Simulation summary

crystal & space group & measured & theory & result \\
\hline
alpha-eucryptite (LiAlSiO4) & R3 & LiAlSiO4 (α-eucryptite): density = 2.67 g/cm³ & r²SCAN & ρ_calc 2.67 g/cc; E_hull (compound itself excluded from the hull) -24 meV atom⁻¹; cohesion energy 6.07 eV/atom \\
SrNiSn3 & No. 107 & volume = 24.44 Å³/atom (diffraction) & PBE & atomic volume 25 Å³ per atom \\
NaGeB3 & No. 6 & - & r²SCAN & magnetic moment 0.0 μ_B/atom \\
Al9O3N7 & No. 160 & - & HSE06 & theoretical E_g 4.9 eV \\
CsAg2P4 & No. 139 & - & r²SCAN & E_form -0.2 eV/atom \\
BaAg2GeSe4 & No. 23 & - & r²SCAN & magnetic moment 0.0 μ_B/atom \\
Sc3Cu2AuSi3 & No. 189 & - & r²SCAN & magnetic moment 0.0 μ_B/atom \\
KMgAs & P4/nmm & - & HSE06 & atomic volume 27 Å³ per atom \\
RbTl2VO4 & Imm2 & - & r²SCAN+rVV10 & magnetic moment 0.0 μ_B/atom \\
CsNbMo2S6 & No. 38 & - & r²SCAN+rVV10 & atomic volume 24 Å³ per atom \\
CsClF2 & No. 166 & - & r²SCAN+rVV10 & ρ_calc 4.08 g/cc; cohesion energy 2.90 eV/atom \\
Mg2CoWO6 & No. 146 & - & r²SCAN+U & maximum local moment m_max 2.59 μB; μ_0M_s 0.00 T; E(lowest non-FM order) − E(FM) -9 meV per magnetic atom \\
WIr5P & No. 123 & - & r²SCAN & ρ_calc 19.32 g/cc; E_hull (compound itself excluded from the hull) 10 meV atom⁻¹; cohesion energy 7.11 eV/atom; total DOS at the Fermi energy 0.50 per eV per atom \\
SrCa(BH4)3F & No. 20 & - & r²SCAN & ρ_calc 1.75 g/cc; cohesion energy 3.54 eV/atom \\
Rb2KAlF6 & No. 225 & - & DD-r²SCANH with spin-orbit coupling & theoretical E_g 12.7 eV \\
Ba(OH)2·H2O & No. 26 & - & HSE06 & theoretical E_g 6.2 eV \\